First-principles data

We ran DFT (PBEsol) on AlBa2Pt2 [R-3m, no. 166] and found that its atomic volume is 32.4 A^3/atom. We ran MACE-MPA-0 (machine-learned potential) on CoCu12Pt [R-3, no. 148] (remark: not the ground state) and found that its atomic volume is 12.3 A^3/atom. We ran DFT (r2SCAN) on MgCd2Hg2Te5 [R3m] and found that its atomic volume is 35.1 A^3/atom. When TiRhCu [Cmcm] is calculated with PET-OMat-S (machine-learned potential), the atomic volume is 14.4 A^3/atom. We ran Stillinger-Weber (force field) on CdTe [P4_2/mnm, no. 136] and found that its atomic volume is 37.3 A^3/atom. Measurements on CdTe (F-43m) find a volume of 34.01 Å³/atom (diffraction). When Au2CoGa2 [P3m1, no. 156] is calculated with DFT (PBEsol), the atomic volume is 16.2 A^3/atom. We ran DFT (r2SCAN) on F12Li4NbSn [C2/m, no. 12] and found that its atomic volume is 10.6 A^3/atom. We ran hybrid DFT (HSE06) on AlAsGa2Se3 [Cm, no. 8] and found that its atomic volume is 24.8 A^3/atom. We ran SevenNet-l3i5 (machine-learned potential) on NP5W6 [P-62m, no. 189] and found that its atomic volume is 13.5 A^3/atom. When C3CoNP2Sr3 [Pm, no. 6] is calculated with DFT (r2SCAN), the atomic volume is 21.0 A^3/atom. When RhV [P4/mmm, no. 123] is calculated with DFT (PBEsol), the atomic volume is 13.3 A^3/atom. Measurements on it find a volume of 13.58 Å³/atom (diffraction). We ran DFT (PBEsol) on Ag2F5H2 [Immm, no. 71] and found that its atomic volume is 13.0 A^3/atom.